Simulation summary

MnPd2In (Fm-3m), +1.5% biaxial strain in the (001) plane
functional: PBEsol+DMFT
largest lasting moment of a d shell in the paramagnet: 4.025 μB
largest instantaneous moment of a d shell: 4.102 μB

Al2O3 (#160), biaxially strained by -1.2% in the (10-10) plane
functional: rigid-ion Morse (force field)
volume: 8.7 Å³/atom
expt.: unstrained Al2O3 (R-3c): volume 8.53 Å³/atom (diffraction)

wolframite-type ScTaO4 (P2/c), +0.75% biaxial strain in the (010) plane
functional: HSE
lattice constant a: 4.837 Å
lattice constant b: 5.645 Å
lattice constant c: 5.147 Å
density: 6.853 g/cm³
mean distance to the nearest neighbour: 1.956 Å
shortest distance from Sc to its first shell of neighbours: 2.090 Å

Pt2CdGa2 (#164)
functional: PET-OMat-S (machine-learned potential)
elastic constant C44: 30.54 GPa
Poisson's ratio (Hill average): 0.385
longitudinal speed of sound in a polycrystal: 3.622 km/s
transverse speed of sound in a polycrystal: 1.565 km/s
elastic Debye temperature: 199.7 K

ordered Mg0.75Hg0.25Se (#215), (111)-plane biaxial strain: +2.4%, cell clamped out of plane
functional: PBEsol+D3
calculated band gap: 1.14 eV

FeSi2 (#136)
functional: GW (G0W0 from HSE06)
calculated smallest direct gap: 1.527 eV
expt.: FeSi2 (β, Cmce): smallest direct gap 0.87 eV (298 K, optical measurements)

BaZnCu (#187), at the lattice parameters of BaAuCu
functional: r²SCAN+D3(BJ)-ATM
calculated band gap: 0.00 eV

InGaY2N4 (#160)
functional: PET-MAD-S 1.6 (machine-learned potential)
elastic constant C44: 25.15 GPa
Poisson's ratio (Hill average): 0.356
longitudinal speed of sound in a polycrystal: 5.699 km/s
transverse speed of sound in a polycrystal: 2.693 km/s
elastic Debye temperature: 359.0 K

CaNi2SiAs (#107)
functional: r²SCAN+rVV10
density of states within about 0.2 eV of the Fermi level: 0.601 states/eV per atom

ordered Mg0.2Zn0.8O (#119)
functional: r²SCAN+rVV10
hole mass (harmonic mean over directions): 0.768 m_e

TiWSi (#107)
functional: optB88-vdW
energy of formation: -0.28 eV/atom

MgY2HfO6 (R-3)
functional: MACE-MPA-0 (machine-learned potential)
volume: 12.9 Å³/atom

In2SnS5 (#1)
functional: HSE
calculated band gap: 2.37 eV

SrSnN (#129)
functional: HSE
calculated band gap: 0.00 eV

ordered GaSe0.75S0.25 (#8)
functional: rVV10
calculated band gap: 0.53 eV

ZnHg3S3Te (#31)
functional: HSE
mean electron mass: 0.07 m_e

CaHN (#107)
functional: GGA-PBEsol
volume: 11.5 Å³/atom

ordered Sr2Sb0.5As0.5 (#123)
functional: r²SCAN
resistivity from phonons at 300 K (in the basal plane): 33.32 μΩ cm
resistivity from phonons at 300 K (along c): 30.72 μΩ cm
electron-phonon coupling constant λ: 0.224
electrons' mean free path at 300 K: 9.173 nm

Be2SSe (I-42d)
functional: r²SCAN
calculated band gap: 3.28 eV

RbAlO2 (#122)
functional: GGA-PBEsol
hole mass (harmonic mean over directions): 1.799 m_e
shear modulus (Hill average): 31.22 GPa
Young's modulus (Hill average): 82.03 GPa
elastic constant C11: 154.6 GPa
elastic constant C12: 22.79 GPa

NbRh2Zn (P4/mmm)
functional: PET-MAD-S 1.6 (machine-learned potential)
shear modulus (Hill average): 62.17 GPa
Young's modulus (Hill average): 168.6 GPa
elastic constant C11: 246.0 GPa
elastic constant C12: 161.3 GPa
elastic constant C13: 172.7 GPa
elastic constant C33: 258.2 GPa

Ag3NbS2TeSe (Cm), +2% biaxial strain in the (001) plane
functional: r²SCAN+D3(BJ)-ATM
mean electronic relative permittivity: 5.246
long-wavelength refractive index (mean over directions): 2.291

TiMo2VSi4 (#25)
functional: AM05
density of states within about 0.2 eV of the Fermi level: 0.567 states/eV per atom

Pt3S4Se2 (C2/m)
functional: HSE06+D3(BJ)
calculated band gap: 0.26 eV